Simulation summary

LuYN$_2$ (P4/mmm) was studied in PET-MAD-S 1.6 (machine-learned potential), where its isotropic shear modulus μ (Hill approximation) equals 135.6 GPa, its aggregate Young's modulus Y (VRH) equals 314.7 GPa, its energy relative to the composition-weighted average of YN and LuN in their Fm-3m forms equals 21.24 meV/atom, its Poisson's ratio (Hill) equals 0.161, its longitudinal wave speed c$_L$ in a polycrystal equals 6.221 km s⁻¹ and its polycrystalline shear wave velocity equals 3.955 km s⁻¹.

Within rev-vdW-DF2, the niobium arsenide(100) surface (I4$_1$md) (8.6 Å thick film) is found to have a work function φ of 4.81 eV.

Within PBE+D3, a sheet of InSb$_3$Se$_3$Te$_3$ (remark: doubtful) is found to have an ionisation energy of 5.29 eV.

Within HSE06, AlInCs$_2$BrCl$_5$ (I4mm) (remark: doubtful: it includes the strain energy of another functional's geometry) is found to have an energy relative to the composition-weighted average of Cs$_2$InAlBr$_6$ and Cs$_2$InAlCl$_6$ in their Fm-3m forms of 0.207 meV/atom.

Within MACE-MPA-0 (machine-learned potential), Al$_5$As$_4$Sb (I-4m2) is found to have a volume of 24.5 Å3/atom.

MnP-type PdSi (Pnma) was studied in LDA, where its unit cell dimension a equals 5.509 Å, its unit-cell edge length b equals 3.440 Å, its cell parameter along the c axis equals 6.028 Å, its volumetric mass density equals 7.821 g/cc, its average nearest-neighbour interatomic distance equals 2.412 Å and its separation of the closest pair of atoms equals 2.412 Å. When PdSi (Pnma) is measured, a = 5.65, b = 3.4, c = 6.15 Å (powder, X-ray diffraction, on the paper's own axes) and the density is 7.693 g/cm³ (MnP type, X-ray density).

ZnThLa (Ima2) was studied in r2SCAN, where its volumetric mass density equals 8.770 g/cc, its average nearest-neighbour interatomic distance equals 3.039 Å, its unit cell dimension a equals 5.281 Å, its unit-cell edge length b equals 7.905 Å, its cell parameter along the c axis equals 7.916 Å and its mean nearest-neighbour (NN) distance of thorium for a coordination number of 15 equals 3.642 Å.

The (110) surface of Fe2Co3Al (P4/mmm) (8.1 Å film) was studied in PET-OMat-S (machine-learned potential), where its surface formation energy equals 2.21 J/m².